First-principles data

When TaNbC2 [P3m1] is calculated with DFT (r2SCAN), the volume is 11.2 Å³ per atom.

When monoclinic BaNCTeCl [P2_1/m] (-1.2% biaxial strain in the (100) plane) is calculated with DFT-PBE (remark: doubtful), the hole mass (harmonic mean over directions) is 1.690 m_e.

We ran LAK on La2ScNb [Pmm2] and found that its density of states within about 0.2 eV of the Fermi level is 1.166 states/eV per atom and its mean Fermi velocity is 2.741 10⁵ m/s.

We ran DFT (r2SCAN) on tetragonal FePt2Ni [P4/mmm] (+3% biaxial strain in the (110) plane, other dimensions held) (remark: doubtful) and found that its mean Fermi velocity is 4.230 10⁵ m/s.

When tetragonal Sr2Pd2NiBi4 [I4/mmm] is calculated with DFT-PBE, the lattice constant a is 4.777 Å and the lattice constant c is 41.94 Å.

We ran DFT (r2SCAN) on MgZn4S5 [R3m] (-3.6% uniaxial strain along [11-20]) and found that its mean transverse strain is 1.021 %.

We ran DFT-PBE on monoclinic AgLi7O4 [Cm] and found that its calculated smallest direct gap is 2.199 eV.

We ran PET-OMat-S (machine-learned potential) on AgCuNiSn [F-43m] and found that its volume is 15.5 Å³ per atom.

In experiments on La4Ni3O10 (I4/mmm), a = 3.843, c = 27.942 Å (single crystal, 301.15 K, single-crystal X-ray diffraction). We ran PBE+U on tetragonal La4Ni3O10 [I4/mmm] and found that its lattice constant a is 3.876 Å and its lattice constant c is 28.00 Å.

We ran DFT-PBE on calcite-type MnCO3 (remark: not the ground state) and found that its calculated band gap is 1.84 eV.

When rhombohedral SnSi6C7 [R3m] (-2.25% uniaxial strain along [0001]) is calculated with PET-MAD-S 1.6+D3(BJ) (machine-learned potential), the volume is 10.9 Å³ per atom.

We ran DFT-PBE on hexagonal MgMn2NiB2 [P6_422] and found that its net moment is 0.80 μB per atom.